Task: estimate the r2SCAN0 result for CaF2 (space group Fm-3m).
Answer: calculated smallest valence-to-conduction band separation at the same k-point 10.94 eV, density 3.26 g/cm3 and energy relative to competing phases -1488 meV/atom
When it is measured, the smallest direct gap is 12.1 eV (far-UV reflectance) and the density is 3.1792 g/cm³ (fluorite, 298 K, X-ray diffraction).

Task: estimate the HSE result for PbSb2O6-type strontium metaantimonate.
Answer: calculated smallest valence-to-conduction band separation at the same k-point 5.13 eV, density 5.43 g/cm3 and energy relative to competing phases -127 meV/atom

Q: What does HSE give for Nd5O4(TeO3)2Cl3 (space group C2/m) (remark: 4f levels left out)?
A: The calculated smallest valence-to-conduction band separation at the same k-point is 4.87 eV.

Task: estimate the HSE result for SiAs4Se8 (space group C222).
Answer: calculated smallest valence-to-conduction band separation at the same k-point 2.35 eV

Q: What does r2SCAN+U give for LiTiO(PO4) (space group Pnma)?
A: The calculated smallest valence-to-conduction band separation at the same k-point is 3.85 eV.

Q: What does HSE give for Sr6CeO8 (space group Fm-3m)?
A: The calculated smallest valence-to-conduction band separation at the same k-point is 4.76 eV, the density is 4.88 g/cm3 and the energy relative to competing phases is 27 meV/atom.

Task: estimate the HSE result for Tl2MnSnTe4 (space group I-42m).
Answer: calculated smallest valence-to-conduction band separation at the same k-point 0.94 eV

Task: estimate the HSE result for NaAlTi3O8 (space group Cm).
Answer: calculated smallest valence-to-conduction band separation at the same k-point 4.52 eV, density 3.85 g/cm3 and energy relative to competing phases 10 meV/atom

Task: estimate the HSE result for InSbSe (space group Pnma).
Answer: calculated smallest valence-to-conduction band separation at the same k-point 1.60 eV

Task: estimate the HSE result for monoclinic palladium diselenide.
Answer: calculated smallest valence-to-conduction band separation at the same k-point 0.75 eV

Q: What does HSE give for LaCrOS2 (space group Pnma)?
A: The calculated smallest valence-to-conduction band separation at the same k-point is 2.31 eV and the calculated band gap with SOC is 2.05 eV.

Task: estimate the HSE result for BaCaCoN2 (space group C2/m).
Answer: calculated smallest valence-to-conduction band separation at the same k-point 1.62 eV and calculated band gap with SOC 1.61 eV

Q: What does HSE give for AgTaS2 (space group P63mc)?
A: The calculated smallest valence-to-conduction band separation at the same k-point is 1.05 eV.

Q: What does HSE give for Ag3TaS4 (space group P-43m)?
A: The calculated smallest valence-to-conduction band separation at the same k-point is 3.38 eV, the calculated band gap with SOC is 2.66 eV, the density is 4.51 g/cm3 and the energy relative to competing phases is -63 meV/atom.

Q: What does HSE give for samarium oxide chloride (space group P4/nmm) (remark: 4f levels left out)?
A: The calculated smallest valence-to-conduction band separation at the same k-point is 6.20 eV.

Task: estimate the HSE result for CuGaSeS (space group I212121).
Answer: calculated smallest valence-to-conduction band separation at the same k-point 1.80 eV
As measured, CuGaSeS (I-42d) has an optical gap of 1.92 eV (absorption).

Task: estimate the HSE result for CaHfO3 (space group Cmcm).
Answer: calculated smallest valence-to-conduction band separation at the same k-point 4.88 eV

Q: What does HSE give for magnesium metaborate (space group Pbcn)?
A: The calculated smallest valence-to-conduction band separation at the same k-point is 7.40 eV.

Task: estimate the HSE result for Sm3GaO6 (space group Cmc21) (remark: 4f levels left out).
Answer: calculated smallest valence-to-conduction band separation at the same k-point 5.50 eV

Q: What does HSE give for Cu2MgSiSe2S2 (space group C2)?
A: The calculated smallest valence-to-conduction band separation at the same k-point is 2.53 eV.

Task: estimate the HSE result for AgMgGaTe3 (space group Cm).
Answer: calculated smallest valence-to-conduction band separation at the same k-point 1.09 eV and calculated band gap with SOC 0.97 eV

Q: What does HSE give for Al2Si2O7 (space group C2/m)?
A: The calculated smallest valence-to-conduction band separation at the same k-point is 7.35 eV, the density is 3.45 g/cm3 and the energy relative to competing phases is 94 meV/atom.
When Al2Si2O7 (metakaolinite) is measured, the density is 2.6 g/cm³ (298 K).

Q: What does r2SCANh give for Zr5Ti7O24 (space group Pc)?
A: The calculated smallest valence-to-conduction band separation at the same k-point is 4.53 eV, the calculated band gap with SOC is 4.53 eV, the density is 5.10 g/cm3 and the energy relative to competing phases is 14 meV/atom.

Task: estimate the HSE result for GeSi3O8 (space group P3221).
Answer: calculated smallest valence-to-conduction band separation at the same k-point 7.03 eV

Q: What does HSE give for 2H-copper scandium oxide?
A: The calculated smallest valence-to-conduction band separation at the same k-point is 3.74 eV.
When CuScO2 (3-layer polytype, R-3m) is measured, the optical gap is 3.88 eV (powder, UV-vis absorption spectra).

Task: estimate the HSE result for Zn2TiON2 (space group P63mc).
Answer: calculated smallest valence-to-conduction band separation at the same k-point 3.82 eV

Task: estimate the r2SCANh result for pyrochlore lutetium dititanate.
Answer: calculated smallest valence-to-conduction band separation at the same k-point 4.10 eV, density 7.45 g/cm3 and energy relative to competing phases 14 meV/atom
In experiments on it, the density is 7290 kg/m³.

Q: What does HSE give for Sr2MgGe2O7 melilite?
A: The calculated smallest valence-to-conduction band separation at the same k-point is 5.60 eV, the calculated band gap with SOC is 5.50 eV, the density is 4.24 g/cm3 and the energy relative to competing phases is -18 meV/atom.

Task: estimate the HSE result for Ca4BiI5 (space group C2/m).
Answer: calculated smallest valence-to-conduction band separation at the same k-point 2.14 eV, density 4.14 g/cm3 and energy relative to competing phases 6 meV/atom

Q: What does HSE give for BaSr2Nb2O8 (space group R-3m)?
A: The calculated smallest valence-to-conduction band separation at the same k-point is 6.00 eV, the density is 4.94 g/cm3 and the energy relative to competing phases is 41 meV/atom.

Q: What does HSE give for CdZnSeS (space group R3m)?
A: The calculated smallest valence-to-conduction band separation at the same k-point is 2.19 eV and the calculated band gap with SOC is 2.09 eV.
In experiments on Cd0.5Zn0.5S0.5Se0.5 (wurtzite, P63mc), the band gap is 2.45 eV (film, 300 K, optical transmission) and the band gap is 2.43 eV (film, 300 K, optical transmission).

Q: What does HSEsol give for CsNbOBr4 (space group C2)?
A: The calculated smallest valence-to-conduction band separation at the same k-point is 3.01 eV, the density is 4.36 g/cm3 and the energy relative to competing phases is 14 meV/atom.